With PET-OMAD-S (machine-learned potential), we obtain for HgZnGa4S8 (C2) a minimum optical phonon frequency ω_min at the Γ point (imaginary modes negative) of 47.75 cm^-1.
Calculations on ordered In0.5Al0.5N (P3m1) with DFT-PBE yield a θD^el of 528.6 K.
Experimentally, BeSO4 (I-4) has a volume of 11.59 Å³/atom (diffraction). With DFT-PBE, we obtain for BeSO4 (F-43m) a volume per atom of 15.2 A^3/atom.
Calculations on NdAuPb (P6_3mc) with SevenNet-0 (machine-learned potential) yield a volume per atom of 27.1 A^3/atom.
With DFT-PBEsol, we obtain for LiSbTe2 (R-3m) a minimum optical phonon frequency ω_min at the Γ point (imaginary modes negative) of 68.22 cm^-1.
Measurements on unstrained SrRuO3 (Pnma) find a volume of 12.08 Å³/atom (diffraction). Calculations on tetragonal perovskite SrRuO3 (I4/mcm) (under biaxial strain of -2.4% in the (100) plane) with MACE-MPA-0 (machine-learned potential) yield a volume per atom of 12.3 A^3/atom.
With DFT-PBEsol, we obtain for IrCoAl2 (Fm-3m) (-1% uniaxial strain along [111]) a lattice constant a of 5.838 Å, a crystallographic density Dx of 10.19 g/cc, an average nearest-neighbor distance ⟨dNN⟩ of 2.504 Å, a smallest first-neighbour distance of aluminum of 2.501 Å, a maximum distance from Al to its first-shell neighbors of 2.537 Å and an average strain perpendicular to the loading direction of 0.240 %.
With DFT-PBEsol, we obtain for BaPd2PGe (P4mm) a crystallographic density Dx of 7.656 g/cc, an average nearest-neighbor distance ⟨dNN⟩ of 2.692 Å, a lattice constant a of 4.345 Å and a lattice parameter c of 5.212 Å.
With DFT-r2SCAN, we obtain for Cd7NiO8 (Cm) a magnetization M of 0.13 μ_B/atom.
Calculations on GaScIn2N4 (Cm) with DFT-PBEsol yield an effective mass of electrons of 0.14 m₀.
Calculations on Ge3Si3N8 (Imm2) (-2.25% biaxial strain in the (001) plane) with DFT-PBEsol yield a volume per atom of 8.9 A^3/atom.
Calculations on delta-MoN (P6_3mc) (-3% axial strain in the [0001] direction) with DFT-PBEsol yield an elastic strain energy of 17.89 meV per atom and a σ (uniaxial, tension positive) of -18.34 GPa.